Formula  Space group  Theory  Volume [Å³/atom]  experiment
Mn₈Cd₄Se₃S₉  No. 115  r²SCAN  23.4  -
Al₃Ga₄TlI₁₆  No. 1  r²SCAN  42.1  -
Nb₂TiZrO₆N₂  No. 2  r²SCAN  13.4  -
zinc germanium dinitride (ZnGeN₂)  No. 115  HSEsol  11.0  ZnGeN2 (Pna21): volume = 11.40 Å³/atom (diffraction)
NbHg₂SbO₆  No. 5  HSE06  18.1  -
InErO₃  No. 161  r²SCAN  13.3  -
IrTa₉Sb₂  No. 139  r²SCAN+rVV10  17.8  -
Bi₂Pb₅Te₈  No. 12  r²SCAN+rVV10  34.8  -
PtLi₂C₂  No. 164  HSE06  13.4  -
K2ZnGeS4  I-42m  HSE06  23.8  -
HgCdTe2  I-42d  r²SCAN  35.3  -
ZnGaAsS  Pmm2  r²SCAN  21.4  -
GaV3O9  C2/c  r²SCAN  15.0  -
RbSbSiO₅  No. 33  r²SCAN  14.5  -
Sc₇CaO₄  No. 160  r²SCAN  16.0  -
Mn₂La₂KO₇  No. 139  r²SCAN  12.6  -